First-principles data

ordered Na0.5Li0.5S in P3m1, no. 156 ((0001) biaxial strain, ε = -0.75%) was studied in HSE06@PBE, where its computed energy gap equals 2.19 eV.
stishovite (SiO2) in P42/mnm (at 2 GPa) was studied in GW (G0W0 from PBE), where its computed energy gap equals 7.99 eV. In the lab, SiO2 (P42/mnm) at ambient pressure shows an optical gap of 8.75 eV (single crystal, 290 K, optical absorption threshold).
Al2Zr2O7 in C2/m, no. 12 (under an applied pressure of 12 GPa) was studied in WC, where its computed energy gap equals 3.41 eV.
Ti2CH in R-3m was studied in r2SCAN, where its computed energy gap equals 0.00 eV.
Within PBE0, chalcopyrite copper gallium diselenide in I-42d, no. 122 is found to have a computed energy gap of 1.97 eV. When it is measured, the band gap is 1.68 eV (chalcopyrite).
Within HSE06@PBE, K5LiS6 in Amm2 is found to have a computed energy gap of 2.41 eV.
Cd4SSe2Te in P3m1 (+1.5% biaxial strain in the (0001) plane, other dimensions held) was studied in PBE (remark: doubtful: the gap is so narrow that the bands may be crossed or inverted), where its computed energy gap equals 0.03 eV.
monoclinic hafnium oxide in P2_1/c, no. 14 was studied in SCAN, where its computed energy gap equals 4.52 eV. As measured, HfO2 (P21/c) has a band gap of 6.0 eV (monoclinic, approximate).